- KH2PO4 (Fdd2), As substituting for P, 1 in 4: r2SCAN meta-GGA calculated widest gap near the Fermi level 5.561 eV, calculated gap between filled and empty levels 5.561 eV [observed: undoped KH2PO4 (tetragonal paraelectric, I-42d): band gap = 7.6 eV]
- YZn2O6 (yttrium zinc oxide) (P-31m, No. 162): r2SCAN meta-GGA volume 11.9 Å³ per atom
- TiNi12Sb3 (titanium nickel antimonide) (P4/mmm, No. 123), Au at the Ni position (site 2 of 5), 8.33% Au substitution: r2SCAN meta-GGA density of states within about 0.4 eV of the Fermi level 0.734 states/eV per atom
- Pb2Cd2S3Te (Cm), (010) surface, 4.1 Å film: r2SCAN meta-GGA mean distance to the nearest neighbour 2.548 Å, distance between the film's outermost nuclei 3.412 Å, shortest distance between two atoms 2.451 Å